First-principles data

crystal; space group; system; functional; remark; result; measured
AgMn2AsTe4; I-42m; -; TM; "not the ground state; doubtful: so small a gap may close between the k-points"; computed E_g 0.0 eV; -
InSc2YN; P4/mmm; -; DFT-PBEsol; -; volume 19 Å3/atom; -
AlGa4P4Sb; Cm; (010) slab, 3.9 Å film; DFT-r2SCAN; -; IP 5.7 eV; -
TiIrGe; P-62m; -; AM05; -; computed E_g 0.0 eV; TiIrGe (Pnma): band gap = 0 eV (a metal, no gap)
ordered Zr0.6Ti0.4S2; C2/m; atomically thin sheet, 1 layer; HSE06+D3(BJ); -; computed smallest direct gap 1.481 eV; -
Nb8Au; I4/mmm; (100) surface, 9.7 Å film; optB88-vdW; doubtful: it includes the strain energy of another functional's geometry; surface energy σ 2.9 J m⁻²; -
MnCa2Br6; -; neutral Br monovacancy (next to 3 Ca) in a sheet, 27-atom cell, from the pure elements; DFT (LDA); doubtful: it includes the strain energy of another functional's geometry; defect formation energy 4.0 eV; -
Mo2WO6; P4_2/mnm; (001) slab, 8.1 Å film; r2SCAN+rVV10; -; surface energy σ 1.6 J m⁻²; -
ZrTiSi; P4/nmm; (100) surface, 9.4 Å film; BEEF-vdW; -; surface energy σ 2.3 J m⁻²; -
Ba2MgS2I2; I4/mmm; (100) surface, 9.9 Å film; TM; doubtful: it includes the strain energy of another functional's geometry; surface energy σ 0.5 J m⁻²; -
Ca3PdIn3Ge2; P-62m; (10-10) surface, 6.3 Å film; r2SCAN+SOC; doubtful: it includes the strain energy of another functional's geometry; surface energy σ 1.0 J m⁻²; -
CoPtO2 delafossite; -; substitutional Mg impurity at the Pt site, 1 in 7; DFT-HSE06; -; substitution energy E_sub -2.5 eV; -
HfTiSe3Te; Pm; sheet, 1 layer; rVV10; -; D(E) averaged from about 0.2 eV below to about 0.2 eV above E_F 0.290 states/eV per atom; -
In2CuAgTeS3; Cm; -; DFT-r2SCAN; doubtful: the gap is so narrow that the bands may be inverted; directionally averaged hole effective mass (harmonic mean) 0.171 m0; -
TaHfS2Te2; P3m1; -; r2SCAN+D3(BJ); -; "lattice parameter a 3.654 Å; c 12.78 Å"; -
AlGaInSb3; Amm2; (110) slab, 8.2 Å film; DFT-HSE06; doubtful: it includes the strain energy of another functional's geometry; surface energy σ 0.4 J m⁻²; -